perovskite cesium cadmium fluoride
functional: GGA-PBE
calculated minimum direct energy gap: 4.168 eV

BaPbHf2O6 [Amm2]
functional: PBE0
calculated minimum direct energy gap: 5.916 eV

orthorhombic B3PAs2 [No. 44]
functional: HSE06@PBE
calculated minimum direct energy gap: 2.587 eV

GaAlO3 [R-3], +1.2% uniaxial strain along [0001]
functional: HSE06@PBE
calculated minimum direct energy gap: 5.513 eV
measured: GaAlO3 (alloy, R-3c): band gap = 6.45 eV (film, XPS energy-loss onset)

Mo3Se5Te, 2D form
functional: r2SCAN meta-GGA
calculated minimum direct energy gap: 1.452 eV

orthorhombic BeBrCl [No. 46], +2% uniaxial strain along [001], other dimensions held
functional: DFT-LDA
calculated minimum direct energy gap: 5.513 eV

tetragonal rutile tin dioxide, +2% biaxial strain in the (001) plane
functional: PBE+D3(BJ)
calculated minimum direct energy gap: 0.288 eV
measured: unstrained SnO2 (rutile, P42/mnm): band gap = 3.7 eV (0 K)

Zr3N4 [I-43d]
functional: DFT-LDA
calculated minimum direct energy gap: 1.590 eV
measured: Zr3N4 (cubic (c-Zr3N4), I-43d): band gap = 1.6 eV

SnSi3O8 [Fmm2], at 3 GPa
functional: DFT-LDA
calculated minimum direct energy gap: 3.351 eV

rhombohedral LaBiAl2O6 [No. 155], +2% biaxial strain in the (0001) plane
functional: DFT-LDA
calculated minimum direct energy gap: 2.585 eV

rhombohedral AuLi7O4 [No. 166], at 4 GPa
functional: PBE0@PBE
calculated minimum direct energy gap: 5.174 eV

trigonal YScInN3 [No. 156], -0.8% biaxial strain in the (10-10) plane
functional: r2SCAN meta-GGA
calculated minimum direct energy gap: 2.420 eV

Mg3As2 [Pn-3m], on the lattice of Mg3P2
functional: DFT-LDA
calculated minimum direct energy gap: 1.065 eV
measured: unstrained Mg3As2 (cubic, Ia-3): band gap = 2.6 eV

ScSbSe3 [Pnma]
functional: PBEsol+D3(BJ)-ATM
calculated minimum direct energy gap: 1.009 eV

monoclinic ordered Ge0.9375Si0.0625 [No. 6]
functional: HSEsol
calculated minimum direct energy gap: 0.565 eV

monoclinic PtPdTeSe3 [No. 7], +3% biaxial strain in the (001) plane
functional: optB88-vdW
remark: doubtful: it relaxed to a cell whose proportions differ from the given one's by over 8%
calculated minimum direct energy gap: 0.657 eV

orthorhombic ordered AgTa0.5Nb0.5S3 [No. 26]
functional: GGA-PBE
calculated minimum direct energy gap: 0.459 eV

ZnTe [F-43m], -0.5% biaxial strain in the (001) plane
functional: HSE06@PBE
calculated minimum direct energy gap: 1.912 eV
measured: unstrained ZnTe (F-43m): band gap = 2.28 eV (298 K)

trigonal Pb2CdTe3 [No. 164]
functional: r2SCAN meta-GGA
calculated minimum direct energy gap: 1.149 eV

hexagonal ordered Ga0.5Al0.5N [No. 187]
functional: GGA-PBE
calculated minimum direct energy gap: 2.193 eV

InAlN2 [P4/mmm]
functional: HSE03
calculated minimum direct energy gap: 3.367 eV
measured: Al0.5In0.5N (alloy, wurtzite, P63mc): optical gap = 2.56 eV (film, sputtered on sapphire, degenerate n-type 10^20-10^21 cm-3, Burstein-Moss shifted)

CSiO4 [P-6m2]
functional: GGA-PBEsol
calculated minimum direct energy gap: 5.720 eV

monoclinic SnGeSi4O12 [No. 5], at 4 GPa
functional: HSE06@PBE
calculated minimum direct energy gap: 5.854 eV

rhombohedral ScIn3O6 [No. 146]
functional: GGA-PBEsol
calculated minimum direct energy gap: 2.294 eV